Simulation summary

orthorhombic TiGdNaO4 [No. 57] by r²SCAN -> K0 118 GPa
filled skutterudite Fe4LaSb12 by r²SCAN -> K0 73 GPa [experiment: bulk modulus = 88.9 GPa (polycrystal, experimental value quoted from Recknagel et al.)]
hexagonal InCaN [No. 186] by r2SCAN+rVV10 -> K0 69 GPa
GaAl(BO3)2 [R-3] by r2SCAN+rVV10 -> K0 226 GPa
orthorhombic AlOF (aluminum oxyfluoride) [No. 62] by r²SCAN -> K0 104 GPa
cubic Sn4In3Pt3 [No. 229] by r²SCAN -> K0 100 GPa
CaLu2HfSe6 [C2/m] by r²SCAN -> K0 39 GPa
cubic Ni3Mo3C [No. 227] by r²SCAN -> K0 283 GPa
YCo4B2C [Cmmm] by r²SCAN -> K0 175 GPa
Na2Li3Fe5O10 [P21/m] by r2SCAN+U+rVV10 -> K0 134 GPa
CsAgHfSe2S [Pnma] by r2SCAN+rVV10 -> K0 37 GPa
NdNiB [P4/nmm] by r2SCAN+rVV10 -> K0 68 GPa
rhombohedral NbTiN2 [No. 166] by PBEsol -> K0 318 GPa
Mg3ScN3 [P63/mmc] by r²SCAN -> K0 140 GPa
trigonal Ta3Ti17NaC14O10 [No. 164] by r²SCAN -> K0 107 GPa
hexagonal Co4SiSb2 [No. 194] by r²SCAN -> K0 143 GPa